Computed values

crystal, space group, method, average volume per atom [Å³ per atom], measured
Ba3Mg3In2Ge, "P-62m, #189", mBEEF, 33.1, -
TaRh2, C2/m, vdW-DF2, 16.6, -
CaRhPtGa2, "P4/nmm, #129", MACE-MPA-0 (machine-learned potential), 18.9, -
NbZn, "P4/nmm, #129", r²SCAN+D3(BJ)+SOC, 16.3, -
YPO4 (yttrium phosphate), "P6_222, #180", HSE06, 20.3, YPO4 (I41/amd): volume 11.94 Å³/atom (diffraction)
SiTeS, C2, LDA, 27.8, -
CoPdSi, P4/nmm, r2SCAN, 12.5, -
YAg3Pd8Bi4, "I4/mmm, #139", r2SCAN, 19.0, -